Task: estimate the r²SCAN+rVV10 result for tetragonal Ni5AsTe2 (I4/mmm).
Answer: average volume per atom 16 Å^3/atom

Q: What does r²SCAN give for a random alloy of TaVGaC (P6_3/mmc)?
A: The average volume per atom is 13 Å^3/atom.

Q: What does r²SCAN give for orthorhombic iron dinitride (Pnnm)?
A: The average volume per atom is 8 Å^3/atom.

Q: What does r²SCAN+rVV10 give for monoclinic C2H3BF4LiN (P2_1/c)?
A: The average volume per atom is 11 Å^3/atom.
Experimentally, it has a volume of 11.87 Å³/atom (110 K, diffraction).

Q: What does r²SCAN+rVV10 give for a random alloy of W(S1−xTex)2 (x = 0.0605) (R3m)?
A: The average volume per atom is 19 Å^3/atom.

Task: estimate the r²SCAN result for a random alloy of GexTi1−xO2 (x = 0.119) (P4_2/mnm).
Answer: average volume per atom 10 Å^3/atom

Q: What does r²SCAN give for hexagonal CaMg2(SO4)3 (P6_3/m)?
A: The average volume per atom is 12 Å^3/atom.

Q: What does r²SCAN give for a random alloy of LaxCa1−xMg2Ni9 (x = 0.5) (R-3m)?
A: The average volume per atom is 13 Å^3/atom.